{"formula": "Sn2Si", "sg": "P3m1, #156", "xc": "PBEsol", "remark": "without LO-TO splitting", "highest zone-center phonon frequency [cm⁻¹]": 329}
{"formula": "Ga3Al3As5P", "sg": "P3m1, #156", "xc": "PET-OMat-S (machine-learned potential)", "remark": "without LO-TO splitting", "highest zone-center phonon frequency [cm⁻¹]": 390}
{"formula": "Fe3WSb4", "sg": "P2/m, #10", "xc": "MACE-MPA-0 (machine-learned potential)", "remark": "without LO-TO splitting", "highest zone-center phonon frequency [cm⁻¹]": 216}
{"formula": "PbZnTe2", "sg": "P3m1, #156", "xc": "PET-OMat-S+D3(BJ) (machine-learned potential)", "remark": "without LO-TO splitting", "highest zone-center phonon frequency [cm⁻¹]": 185}
{"formula": "α-Sn", "sg": "Fd-3m", "lab value": "Sn (diamond cubic (alpha-Sn), Fd-3m): highest zone-centre phonon = 198 cm⁻¹ (film, 300 K, Raman spectroscopy)", "xc": "PBEsol", "remark": "without LO-TO splitting", "highest zone-center phonon frequency [cm⁻¹]": 184}
{"formula": "Li2AuGa", "sg": "F-43m, #216", "xc": "optB88-vdW", "remark": "without LO-TO splitting", "highest zone-center phonon frequency [cm⁻¹]": 409}
{"formula": "YSc2N3", "sg": "P-3m1, #164", "xc": "PBEsol", "remark": "without LO-TO splitting", "highest zone-center phonon frequency [cm⁻¹]": 613}
{"formula": "ordered W0.5Mo0.5Se3", "sg": "P4/mmm, #123", "xc": "PET-MAD-S 1.6 (machine-learned potential)", "remark": "without LO-TO splitting", "highest zone-center phonon frequency [cm⁻¹]": 284}